Calculated properties

Ca4Zr3O10 (space group I4/mmm, No. 139), at 6 gigapascals; DFT-PBEsol; V/N: 13.4 Å³/atom
MnCo2Ge (space group Fm-3m, No. 225), -1% isotropic strain within the (111) plane; DFT-PBEsol; V/N: 11.1 Å³/atom
MgIr2Ga2 (space group P4/mbm, No. 127), at 3 gigapascals; OFR2; V/N: 14.7 Å³/atom
ordered Zr0.2Ti0.8Se2 (space group P-3m1, No. 164), at 3 gigapascals; HSE06+D3(BJ); V/N: 19.7 Å³/atom
FeAsSe (space group P21/c, No. 14); PET-OMat-S (machine-learned potential); V/N: 15.9 Å³/atom
LiScPdNi (space group F-43m, No. 216); PET-OMat-S (machine-learned potential); V/N: 15.0 Å³/atom
Sr2PdLiAs2 (space group P-6m2, No. 187), +1% strain applied along the [010] axis; DFT-PBEsol; V/N: 23.1 Å³/atom
SnTiVN4 (space group Cmc21, No. 36); GFN1-xTB (tight binding) (remark: doubtful: it relaxed to a cell whose proportions differ from the given one's by over 8%); V/N: 8.1 Å³/atom
1T-niobium disulfide (space group P-3m1, No. 164), -1% strain applied along the [0001] axis; GFN1-xTB (tight binding) (remark: doubtful: it relaxed to a cell whose proportions differ from the given one's by over 8%); V/N: 15.3 Å³/atom
FeN (iron mononitride) (space group I4/mmm, No. 139); PET-OMat-S (machine-learned potential); V/N: 8.2 Å³/atom; vs measured: FeN (F-43m): volume = 9.99 Å³/atom (diffraction)
TaTi3Si4C8 (space group R3m, No. 160), at 8 gigapascals; DFT-PBEsol; V/N: 11.3 Å³/atom
CdZn2S3 (space group P3m1, No. 156); MACE-MPA-0 (machine-learned potential); V/N: 22.1 Å³/atom
V10Ru (space group C2/m, No. 12), +2% isotropic strain within the (001) plane; PET-OMat-S (machine-learned potential); V/N: 13.6 Å³/atom
CO2 (carbon dioxide) (space group Pa-3, No. 205); r2SCAN+D3(BJ); V/N: 13.8 Å³/atom; vs measured: volume = 14.82 Å³/atom (150 K, diffraction)
HgCd2S2Te (space group P3m1); DFT-r2SCAN; V/N: 28.7 Å³/atom
Cd2Zn2SeTe3 (space group Amm2, No. 38); PET-OMat-S+D3(BJ) (machine-learned potential); V/N: 29.8 Å³/atom
RbNaBi2Ti4O12 (space group Amm2); DFT-HSE06; V/N: 13.5 Å³/atom
Hf4SnC2As (space group P-6m2); DFT (LDA); V/N: 15.9 Å³/atom
SrPbH2O2ClBr (space group P3m1, No. 156), +0.8% strain applied along the [11-20] axis; DFT-r2SCAN; V/N: 19.5 Å³/atom
In2SnF6 (space group Fm-3m, No. 225); DFT-r2SCAN; V/N: 17.9 Å³/atom
CsMgF3 (cesium magnesium fluoride) (space group Pm-3m, No. 221), input structure in space group P4/mbm; PET-MAD-S 1.6 (machine-learned potential); V/N: 14.7 Å³/atom
Sr4N2FCl (space group R-3m, No. 166); DFT-HSE06; V/N: 21.0 Å³/atom
SnSb2O6 (space group C2/c), -2.4% biaxial strain in the (001) plane; DFT-r2SCAN; V/N: 12.4 Å³/atom
La2Cu2O5 (space group Pbam, No. 55), -1.2% isotropic strain within the (001) plane; DFT-PBEsol; V/N: 11.8 Å³/atom; vs measured: unstrained La2Cu2O5 (Pbam): volume = 12.53 Å³/atom (diffraction)